Computed values

Within hybrid DFT (HSE06), trigonal Ru4RhNi intermetallic in #156 (remark: doubtful: it includes the strain energy of another functional's geometry) is found to have a formation energy of 0.12 eV per atom.
The (100) surface of SrAu2Zn2 in I4/mmm (8.4 Å film) was studied in hybrid DFT (HSE06), where its theoretical band gap equals 0.00 eV.
Within AM05, a (10-10) film of nickel zinc germanide (Ni6Zn2Ge) (roughly 12 angstroms thick, using the ordered phase's crystallographic axes, outermost nickel atoms replaced by platinum) is found to have a work function of 4.96 eV.
Within r²SCAN+SOC, rhombohedral SrIrCuZn intermetallic in #160 is found to have a volume of 21.3 Å³ per atom.
Within OFR2, Zr substituting for Ta in Ta2Au in Fmmm (5.56% Zr) is found to have a density of states within about 0.4 eV of the Fermi level of 0.676 states/eV per atom.
Substitutional La on the Hf site in tetragonal hafnium nickel silicide (HfNi2Si2) in #139 (1 out of 5) was studied in DFT (LDA), where its density of states within about 0.4 eV of the Fermi level equals 0.577 states/eV per atom.
Within DFT (PBEsol), a neutral Se-on-Ge antisite in triclinic Cs2GeSe4 in #2 (relative to the pure elements, supercell of 28 atoms) is found to have a formation energy of 1.80 eV.
Na2LiCa6N3Se3 in C2/m was studied in r²SCAN+D4 (remark: doubtful: it includes the strain energy of another functional's geometry), where its energy of mixing from LiCa2NSe and NaCa2NSe in the P4/mmm structure equals -2.354 meV/atom.
Within SOGGA, a sheet of trigonal calcium manganese iodide (Ca2MnI6) in #162 (1L) (remark: doubtful: it includes the strain energy of another functional's geometry) is found to have a formation energy of -1.36 eV per atom.
Within DFT (PBEsol), substitutional Sr on the La site (8-fold site) in monoclinic La3Pd2Sn4 intermetallic in #12 (1 out of 12) is found to have a density of states within about 0.4 eV of the Fermi level of 0.591 states/eV per atom.
A neutral Sn vacancy in La2Ga2Sn in P4/mbm (30-atom cell, from the pure elements) was studied in hybrid DFT (HSE06) (remark: doubtful: it includes the strain energy of another functional's geometry), where its formation energy equals 2.55 eV.
The (100) surface of CrRu2 in Pnma (10.3 Å film) was studied in PET-OMat-S (machine-learned potential), where its surface energy equals 2.82 J/m².
Within hybrid DFT (HSE06), a neutral vacancy on the Cs sublattice in monoclinic cesium gold cadmium selenide (CsAuCdSe2) in #12 (30-atom host supercell) is found to have a theoretical widest gap near the Fermi level of 2.748 eV and a theoretical gap between filled and empty levels of 0.000 eV.
Within HISS, a (100)-oriented surface of tetragonal ordered CdSe0.6Te0.4 in #119 (thickness t = 6.6 Å) is found to have a theoretical band gap of 2.36 eV. Measurements on CdSe0.6Te0.4 (hexagonal, P63mc) find a band gap of 1.55 eV (film, optical absorption).
A (11-20)-oriented surface of hexagonal RuCu intermetallic in #187 (thickness t = 7.8 Å) was studied in BLYP (remark: doubtful), where its density of states within about 0.2 eV of the Fermi level equals 1.339 states/eV per atom.
Within HSEsol, substitutional N on the O site (site 1 of 3) in orthorhombic strontium iron oxide (Sr4Fe4O11) in #65 (1 out of 22) (remark: not the ground state) is found to have a density of states within about 0.4 eV of the Fermi level of 0.003 states/eV per atom, a net spin moment of the cell of 35 μB and a largest spin moment on one atom of 4.056 μB.
tetragonal AgAlSiSe4 in #82 was studied in DFT (r2SCAN), where its elastic constant C33 equals 54.56 GPa, its elastic constant C44 equals 29.19 GPa, its Poisson's ratio (Hill average) equals 0.277, its longitudinal speed of sound in a polycrystal equals 3.763 km/s, its transverse speed of sound in a polycrystal equals 2.088 km/s and its elastic Debye temperature equals 237.7 K.
Within DFT (PBEsol), tetragonal praseodymium iron silicide (PrFeSi) in #129 is found to have a density of states within about 0.2 eV of the Fermi level of 2.288 states/eV per atom, a spin polarisation near the Fermi level of 63.26 % and a largest spin moment on one atom of 1.905 μB.
Within DFT (r2SCAN), O substituting for C in Hf4AuZnC2 in P-6m2 (1 in 8) (remark: doubtful) is found to have a substitution energy of -3.12 eV.
The (110) surface of Ga2PBi in I-42d (4.2 Å film) was studied in SCAN, where its ionization potential equals 5.06 eV.
A (11-20)-oriented surface of trigonal rubidium lithium rhodium fluoride (RbLiRhF6) in #149 (thickness t = 10.5 Å) was studied in r²SCAN+rVV10, where its ionization potential equals 6.98 eV.
monoclinic AgAu4In intermetallic in #5 was studied in DFT (r2SCAN), where its formation energy equals -0.12 eV per atom.
A neutral Al-on-Fe antisite in cubic TaRuFeAl intermetallic in #216 (32-atom host supercell) was studied in DFT (r2SCAN), where its mean outward shift of the defect site's first shell of neighbours equals 0.060 Å and its largest shift of a host atom equals 0.061 Å.
Substitutional Pd on the Co site (site 4 of 4) in rhombohedral ordered CoGe0.625Si0.375 in #146 (1 out of 16) was studied in r²SCAN+rVV10, where its substitution energy equals 0.18 eV.
Within hybrid DFT (HSE06), a (100)-oriented surface of tetragonal iron silicide (Fe8Si) in #139 (thickness t = 10.9 Å) (remark: doubtful) is found to have a work function of 3.67 eV.
Within DFT (r2SCAN), substitutional C on the N site in orthorhombic lithium gold nitride (Li7AuN2) in #65 (1 out of 12) is found to have a net spin moment of the cell of 1 μB and a largest spin moment on one atom of 0.577 μB.
A (100)-oriented surface of orthorhombic barium ruthenium oxide (BaRu2O6) in #55 (thickness t = 12.0 Å) was studied in DFT (PBEsol), where its density of states within about 0.2 eV of the Fermi level equals 0.578 states/eV per atom.
A (010)-oriented surface of monoclinic BaCuSbSe3 in #11 (thickness t = 8.2 Å) was studied in HISS, where its theoretical smallest direct gap equals 2.063 eV.
A sheet of HfTe5 in Cm (3 layers) was studied in rVV10 (remark: doubtful), where its electron affinity equals 4.69 eV.
Within DFT (PBEsol), the (100) surface of ZrTiSi in P4/nmm (5.6 Å film) is found to have a work function of 3.80 eV.
The (110) surface of CaZnSn in F-43m (7.0 Å film) was studied in r²SCAN+D3(BJ)-ATM, where its ionization potential equals 3.91 eV.
Within MACE-MPA-0 (machine-learned potential), hexagonal Y2ScGa6 intermetallic in #191 (remark: without LO-TO splitting) is found to have a highest zone-center phonon frequency of 269 cm⁻¹.